Calculated properties

Formula	Space group	Case	Theory	Remark	Result	measured
Ga₃C	P6/mmm	-	r2SCAN	-	magnetic moment 0.00 μB per atom	-
K2ReCl2F4	P-1	-	r2SCAN+rVV10	-	volume 19.3 Å³ per atom	-
CoPb	P4/nmm	-	r2SCAN	the magnetic order is undecided	largest atomic moment 1.97 μB; magnetisation 0.52 T; size of the spin polarisation at Fermi level 46 %; lead of parallel spins over the best other order 2 meV per magnetic atom	-
OsAl2	I4/mmm	(001) surface	r2SCAN	-	work function 3.06 eV	-
MnRu3Si6	P-4c2	double counting: fixed, bands: r2scan, kelvin: 600	r2SCAN+DMFT at 600 K with a fixed double counting, paramagnetic	-	paramagnet's gap by DMFT 0.0 eV; mass enhancement by DMFT 1.35; electronic heat capacity coefficient γ by DMFT, per formula unit 26.4 mJ/(mol K²); paramagnet's largest lasting local moment along one axis by DMFT 0.57 μB; largest instantaneous local moment along one axis by DMFT 1.87 μB	-
MnNi₄	I4/m	-	r2SCAN	-	shear modulus 90 GPa; Young's modulus 234 GPa	MnNi4 (alloy, Fm-3m): Young's modulus = 191 GPa (nanoindentation)
HfZr₂C	C2/m	spin-restricted	r2SCAN	-	volume 18.9 Å³ per atom	-
BaRuO₄	P2₁/c	-	r2SCAN	-	magnetic moment 0.00 μB per atom	-
TlBaF₅	P2₁2₁2₁	-	evGW0	-	theoretical band gap 6.01 eV	-
KNa₂MnGa₂O₆(OH)₄	P1	-	r2SCAN	-	magnetic moment 0.00 μB per atom	-
AgGaSiO₅	P4/nmm	-	r2SCAN	the magnetic order is undecided	largest atomic moment 0.53 μB; magnetisation 0.25 T; size of the spin polarisation at Fermi level 99 %; lead of parallel spins over the best other order 3 meV per magnetic atom	-
MoNiIrSi₂	P2₁/m	-	r2SCAN	-	density 10.16 g/cm³; energy above competing phases 74 meV/atom; cohesive energy 5.87 eV/atom; states at Fermi level 0.49 per eV per atom	-
Ca2RuIn	R3m	-	r2SCAN	-	volume 26.6 Å³ per atom	-
Ag₂CuSbO₄	P1	-	r2SCAN+rVV10	-	formation energy -0.91 eV per atom	-
Ta₅C₃	Pbca	-	r2SCAN	-	formation energy -0.67 eV per atom	-
Sr₃MgGeP₄	P2₁/c	-	r2SCAN	-	density 3.43 g/cm³; energy above competing phases 55 meV/atom; cohesive energy 3.75 eV/atom	-
LuFeBC	Pm	-	r2SCAN	-	formation energy -0.31 eV per atom	-
Sr₂LaCoO₅	P2₁/m	-	r2SCAN+U	-	formation energy -2.79 eV per atom	-
CoNi₆Ga(101)	P4/mmm	-	r2SCAN	-	surface energy 2.30 J/m²	-
Bi₂Ge₂S₅	P-1	-	r2SCAN+rVV10	-	volume 24.4 Å³ per atom	-
CrMnFeC	Pna2₁	-	r2SCAN	-	largest atomic moment 2.64 μB; magnetisation 0.81 T; size of the spin polarisation at Fermi level 5 %	-
NdTiTe3	P21/m	-	r2SCAN+rVV10	4f moments left out	magnetic moment 0.01 μB per atom	-
Sc₂RhO₅	C2/m	-	r2SCAN	-	density 4.92 g/cm³; energy above competing phases 73 meV/atom; cohesive energy 6.16 eV/atom; states at Fermi level 0.05 per eV per atom	-
MnFe2O4	P3m1	-	r2SCAN+U	-	shear modulus 40 GPa; Young's modulus 107 GPa	-
TiRu2O6	P42/mnm	-	r2SCAN	-	volume 10.6 Å³ per atom	-
Mg7Al22O40	Cm	-	r2SCAN	-	volume 9.4 Å³ per atom	-
Sr₂LaSi	P4/nmm	-	r2SCAN	-	formation energy -0.28 eV per atom	-
Rb₇Li₅Cd₃Mn₂Fe₂Se₁₄	Cm	-	r2SCAN+rVV10	-	shear modulus 16 GPa; Young's modulus 41 GPa	-
La₄Ti₂ReO₁₂	R-3	-	HSE06	-	magnetic moment 0.00 μB per atom	-
FeMoO₃	Pnma	-	r2SCAN+U	-	gain of the lowest order found, collinear or not, over the try's own 10.4 meV per magnetic atom; gain of a non-collinear order with the crystal held 3.5 meV per magnetic atom; angle between the nearest spins that lie on no one line 120 °; gain of a non-collinear order over the lowest collinear one 10.4 meV per magnetic atom; gain of a non-coplanar order over the lowest flat or collinear one 0.0 meV per magnetic atom; lead of the lowest order, collinear or not, over parallel spins 235 meV per magnetic atom	-
SrHfPtAu₂	Pmmn	-	r2SCAN	-	magnetic moment 0.00 μB per atom	-
MgSc₂O₄	Fd-3m	-	AFQMC on the volume (against r2SCAN)	-	correction by AFQMC to the volume -0.2 %	-